Simulation summary

HgPb2Cl6 (#189) by r2SCAN+rVV10 => ΔEf -1.19 eV atom⁻¹
OsOBr (#13) by r2SCAN+rVV10 => net magnetization 0.00 μB/atom
FeCa4O5 (#12) by r2SCAN+U => ΔEf -2.90 eV atom⁻¹
VCrTl2Cl6 (#12) by r²SCAN => volume 25.6 Å^3/atom
Gd6PdAl3 (Immm) by r²SCAN => net magnetization 4.83 μB/atom
RuCa2H4 (#139) by r2SCANh => theoretical band gap 0.41 eV
Mn3SrO4 (#31) by r2SCAN+U => ΔEf -2.21 eV atom⁻¹
Na5KO3 (#156) by GGA-PBE => ΔEf -1.14 eV atom⁻¹
NiNa2O2 (#71), non-spin-polarized by r²SCAN => B0 83 GPa
VCrB8 (P2/m) by r²SCAN => volume 7.5 Å^3/atom
Sm2O3 (#148) by HSE (remark: 4f levels left out) => theoretical band gap 5.30 eV [observed: Sm2O3 (cubic, Ia-3): band gap = 5.0 eV]
Pd3Mn13Ba8O40 (#10), gap: HSE06, wavelength: 589, thickness: 500 by r2SCAN+U => theoretical Kane energy parameter of the lowest vertical band-to-band transition 0.00 eV
LuIrSi (Pnma) by GGA-PBE => net magnetization 0.00 μB/atom
Ti2Rb2O5 (#155) by G0W0 with the Bethe-Salpeter equation (from r2SCAN) => lowest zero-momentum exciton energy EX (G0W0/BSE) 4.78 eV
T2-MgAl2C2 (P-3m1) by HSE06, on the structure from HSE06 => high-frequency dielectric constant (HSE06) 7.12
LiTlTe (Pnma) by r2SCAN+rVV10 => B0 26 GPa
CaBaCl4 (#15) by r2SCAN+rVV10 => volume 29.8 Å^3/atom
HfLa2O2N2 (#139) by GGA-PBE => theoretical minimum direct band gap 0.93 eV
SnPt2Si2 (#194) by r²SCAN => volume 17.6 Å^3/atom
Ni2TlSe2 (#139) by r2SCAN+rVV10 => largest atomic magnetic moment 0.75 μ_B, μ_0M_s 0.00 T, absolute DOS spin polarization at EF 0.0 %, energy advantage of parallel spin alignment over the best alternative arrangement -9 meV per magnetic atom
GaCuKF6 (#113) by HSE06+D3 => largest atomic magnetic moment 0.82 μ_B, μ_0M_s 0.00 T, energy advantage of parallel spin alignment over the best alternative arrangement -65 meV per magnetic atom
Co2Ni3Zn2Se7 (#5) by r²SCAN => energy relative to competing phases 67 meV per atom
ZrN (#194), non-spin-polarized by r²SCAN => volume 12.3 Å^3/atom [observed: ZrN (Fm-3m): volume = 11.99 Å³/atom (diffraction)]
MoSrRa2O6 (#87), compare: mixture by GGA-PBEsol => DFT energy gap at the PBEsol level 2.19 eV
Ba3Sb2 (#164) by GGA-PBE => volume 45.0 Å^3/atom
HfAg2K2Te4 (#21) by r2SCAN+rVV10 => ΔEf -0.83 eV atom⁻¹
CaAlAcO4 (I4mm) by TASK => theoretical smallest vertical gap minus fundamental gap at the TASK level 0.55 eV
Na3OI (#194) by r²SCAN => volume 25.2 Å^3/atom
LiGdCl4 (I41/a) by GGA-PBE => net magnetization 1.17 μB/atom
Au2CuTlS2 (#12) by HSE => ΔEf -0.28 eV atom⁻¹
Mn2KF6 (#225) by r2SCAN+U => ΔEf -2.95 eV atom⁻¹
NaGe (#15) by r2SCAN+rVV10 => mass density 3.33 g/cm^3, energy relative to competing phases -74 meV per atom, cohesive energy (E_coh) 2.81 eV atom⁻¹ [observed: NaGe (monoclinic, P21/c): density = 3.14 g/cm³ (X-ray density)]